We ran DFT-PBEsol on tetragonal HfTaC$_2$ (#129) (on the lattice of HfZrC2) (remark: doubtful) and found that its density of states N(E) averaged over approximately E$_F$ ± 0.2 eV is 0.292 states/eV per atom.
When tetragonal B$_2$AsN (#115) is calculated with SCAN, the enthalpy of formation is 0.0 eV per atom.
When hexagonal Cu$_2$AgSn (#187) is calculated with DFT-r2SCAN, the enthalpy of formation is 0.2 eV per atom.
We ran DFT (LDA) on tetragonal Al$_3$BN$_2$P$_2$ (#115) and found that its lowest optical-branch frequency at the BZ center (negative for an imaginary mode) is 165.7 1/cm.
When wurtzite AlN (P63mc) (+1% biaxial strain in the (0001) plane) is calculated with GLLB-SC, the directionally averaged hole effective mass (harmonic mean) is 0.720 mₑ.
We ran DFT (LDA) on NiAs-type SnCu (+2% uniaxial strain along [0001]) (remark: doubtful) and found that its longitudinal stress in uniaxial tension (+) or compression (−) is 2.609 GPa.
We ran PBE0@PBE on wurtzite ZnO (P63mc) (+0.75% biaxial strain in the (0001) plane) and found that its theoretical min. direct gap is 3.329 eV. As measured, unstrained ZnO (wurtzite, P63mc) has a band gap of 3.2 eV.
We ran DFT-r2SCAN on ZnCSe3 (R-3c) (remark: doubtful: the gap is so narrow that the bands may be inverted) and found that its effective mass of electrons is 0.28 mₑ.
When TiIrAl (I4mm) is calculated with DFT-r2SCAN, the volume per atom is 15 Å³/atom.
We ran DFT (LDA) on cubic NbCu$_2$Al (#225) and found that its lowest optical-branch frequency at the BZ center (negative for an imaginary mode) is 147.2 1/cm.
When cubic ordered CuI$_{0.75}$Cl$_{0.25}$ (#215) is calculated with DFT-PBEsol, the theoretical density is 5.733 g/cc, the mean NN distance is 2.432 Å, the length of lattice vector a is 5.791 Å, the avg. distance from I to its 4 NNs is 2.563 Å and the avg. distance from Cl to its 4 NNs is 2.353 Å.
We ran PET-OMAD-S (machine-learned potential) on HfNbC2 (P-6m2) (remark: without LO-TO splitting) and found that its highest-frequency Γ mode without LO–TO splitting is 683 1/cm.
We ran DFT-r2SCAN on normal spinel MgAl$_2$O$_4$ and found that its volume per atom is 10 Å³/atom. Measurements on it find a volume of 9.42 Å³/atom (diffraction).
We ran DFT-PBEsol on chalcopyrite CuGaTe$_2$ (#122) and found that its effective mass of electrons is 0.04 mₑ.
We ran EAM (force field) on AgCuPt (F-43m) and found that its volume per atom is 16 Å³/atom.
When rhombohedral TiNbMoC$_2$ (#160) is calculated with DFT-PBEsol, the theoretical VBM–CBM gap is 0.0 eV.